Computed values

matlockite-type BaFI [P4/nmm] | r2SCAN | calculated width of the largest electronic gap close to EF 4.509 eV | calculated HOMO-LUMO gap 4.509 eV
chalcopyrite silver aluminium diselenide | r2SCANh | calculated width of the largest electronic gap close to EF 2.413 eV | calculated HOMO-LUMO gap 2.413 eV; vs observed: band gap 2.7 eV (powder, diffuse reflectance)
tetragonal zircon bismuth vanadium tetraoxide [I41/amd], Zr dopant on a Bi site, 1-in-6 replacement | DD-r2SCANH | calculated width of the largest electronic gap close to EF 2.804 eV | calculated HOMO-LUMO gap 0.699 eV | net spin magnetization integrated over the cell 1 μB | largest local spin magnetic moment μ_spin 0.418 μB
KRhSe2 [R-3m], Ba dopant on a K site, 25% Ba substitution | HSE06 | calculated width of the largest electronic gap close to EF 1.623 eV | calculated HOMO-LUMO gap 0.000 eV
K2HgSnSe4 [I-42m], neutral K vacancy, periodic cell with 32 atoms | HSE06 | calculated width of the largest electronic gap close to EF 2.399 eV | calculated HOMO-LUMO gap 0.000 eV; vs observed: undoped K2HgSnSe4 (tetragonal): band gap 2.01 eV
KAgO2 [Pmmm], neutral O vacancy, 32-atom cell | HSE06 | calculated width of the largest electronic gap close to EF 1.342 eV | calculated HOMO-LUMO gap 1.342 eV
Hg4BiS2Cl5 [P21], Cd dopant on a Hg site (site 2 of 4), 1-in-8 replacement | r2SCAN | calculated width of the largest electronic gap close to EF 2.741 eV | calculated HOMO-LUMO gap 2.741 eV; vs observed: undoped Hg4BiS2Cl5 (P21): band gap 2.52 eV (powder, diffuse reflectance)
CaFeO2Cl [C2/m], neutral Fe vacancy, periodic cell with 30 atoms | HSE06 (remark: not the ground state) | calculated width of the largest electronic gap close to EF 0.792 eV | calculated HOMO-LUMO gap 0.792 eV | net spin magnetization integrated over the cell 22 μB | largest local spin magnetic moment μ_spin 3.942 μB
Cd4Zn2S5Te [P3m1] | HSE06 | calculated width of the largest electronic gap close to EF 1.165 eV | calculated HOMO-LUMO gap 1.165 eV
PtTeCl2, neutral Pt vacancy in a sheet, 32-atom cell | HISS | calculated width of the largest electronic gap close to EF 1.645 eV | calculated HOMO-LUMO gap 1.645 eV
Mg2Cd2HgS5 [P1], Cu dopant on a Mg site (site 2 of 2), 1-in-6 replacement | r2SCAN | calculated width of the largest electronic gap close to EF 1.224 eV | calculated HOMO-LUMO gap 0.000 eV
MgZrF6 [Fm-3m], Hf substituting for Zr, 1 in 4 | evGW@r2SCAN | calculated width of the largest electronic gap close to EF 12.62 eV | calculated HOMO-LUMO gap 12.62 eV
Bi2OSF2 [Pmc21] | HSE06+D3(BJ) | calculated width of the largest electronic gap close to EF 3.301 eV | calculated HOMO-LUMO gap 3.301 eV
SnGeSi4 [I-4m2] | N12 | calculated width of the largest electronic gap close to EF 0.373 eV | calculated HOMO-LUMO gap 0.373 eV
Mg2Cd4S3Se3 [P3m1], I dopant on a Se site (next to 4 Cd), 1-in-12 replacement | HSE06 | calculated width of the largest electronic gap close to EF 1.714 eV | calculated HOMO-LUMO gap 0.000 eV
GeBi4STe6 [P-3m1], Sn substituting for Bi (next to 6 Te), 1 in 12 | LDA | calculated width of the largest electronic gap close to EF 0.365 eV | calculated HOMO-LUMO gap 0.000 eV
Ga3AlSe2S2 [P3m1] | evGW@r2SCAN | calculated width of the largest electronic gap close to EF 2.342 eV | calculated HOMO-LUMO gap 2.342 eV
GaAl5As5Sb [P3m1], Te dopant on a Sb site, 1-in-4 replacement | rev-vdW-DF2 | calculated width of the largest electronic gap close to EF 0.474 eV | calculated HOMO-LUMO gap 0.000 eV
Al3PAs2 [I-4m2], neutral H in an interstitial position, periodic cell with 30 atoms | AM05 | calculated width of the largest electronic gap close to EF 0.983 eV | calculated HOMO-LUMO gap 0.000 eV
defect chalcopyrite zinc selenogallate, Bi dopant on a Zn site, 1-in-5 replacement | r2SCAN | calculated width of the largest electronic gap close to EF 1.567 eV | calculated HOMO-LUMO gap 0.205 eV; vs observed: undoped ZnGa2Se4 (defect chalcopyrite, I-4): band gap 2.2 eV (298 K, approximate)
barium triselenide (BaSe3) [Pc] | r2SCAN-L | calculated width of the largest electronic gap close to EF 0.837 eV | calculated HOMO-LUMO gap 0.837 eV; vs observed: BaSe3 (P-421m): band gap 1.6 eV (powder, optical absorption edge)
2H-YCuO2 | HISS | calculated width of the largest electronic gap close to EF 4.536 eV | calculated HOMO-LUMO gap 4.536 eV; vs observed: YCuO2 (phase not stated): optical gap 3.5 eV
CdSnGe2O7 [Imma], neutral O vacancy (site 1 of 4), periodic cell with 44 atoms | r2SCAN | calculated width of the largest electronic gap close to EF 1.035 eV | calculated HOMO-LUMO gap 1.035 eV
HfZr2S4Se2 [P-3m1] | r2SCAN+rVV10 | calculated width of the largest electronic gap close to EF 0.855 eV | calculated HOMO-LUMO gap 0.855 eV